{"compound": "Be1 Hf1 Si1", "space_group": "P63/mmc, no. 194", "system": "(11-20) surface plane, 5.5 Å film", "method": "DFT-LDA", "workfunction [eV]": 4.6}
{"compound": "Ca4 Ga2 N1", "space_group": "I41/amd, no. 141", "system": "(110) surface plane, 8.4 Å film", "method": "GGA-PBEsol", "workfunction [eV]": 2.7}
{"compound": "Ru3 Ti5", "space_group": "P4/mmm, no. 123", "system": "(110) surface plane, 4.3 Å film", "method": "DFT-LDA", "workfunction [eV]": 4.0}
{"compound": "Fe1 N2 Sr1", "space_group": "P21/c, no. 14", "system": "(110) surface plane, 8.8 Å film", "method": "GGA-PBEsol", "workfunction [eV]": 2.1}
{"compound": "IrCo2Al4", "space_group": "R-3m", "system": "(0001) surface, 19.4 Å film", "method": "HSE12s", "workfunction [eV]": 4.5}
{"compound": "Cr2 V3 W3", "system": "(010)-oriented slab, about 8 Å thick ({110} on the underlying tetragonal axes), with Ta for the outermost V", "method": "GGA-PBEsol", "workfunction [eV]": 4.9}
{"compound": "Ga2 In3 Te5", "space_group": "C2/m, no. 12", "system": "(010) surface plane, 8.5 Å film", "method": "DFT-LDA", "workfunction [eV]": 4.7}
{"compound": "WRu2Zn", "space_group": "P4/mmm", "system": "(110) surface, 4.3 Å film", "method": "optB88-vdW", "workfunction [eV]": 5.0}
{"compound": "Al1 Ga1 Hf1", "space_group": "P4/nmm, no. 129", "system": "(100) surface plane, 9.6 Å film", "method": "r2SCAN+SOC", "workfunction [eV]": 4.2}
{"compound": "Mg6Ga2N", "space_group": "Fm-3m", "system": "(111) surface, 19.8 Å film", "method": "DFT-LDA", "workfunction [eV]": 4.0}
{"compound": "cubic PdSe2", "system": "(001) surface plane, 6.2 Å film", "method": "GGA-PBEsol", "workfunction [eV]": 5.0, "experiment": "PdSe2 (puckered pentagonal layered, Pbca): work function 4.88 eV (film, 20 layers, Kelvin probe force microscopy)"}
{"compound": "ZrAu2Al", "space_group": "Fm-3m", "system": "(110) surface, 4.6 Å film", "method": "GGA-PBEsol", "workfunction [eV]": 4.4}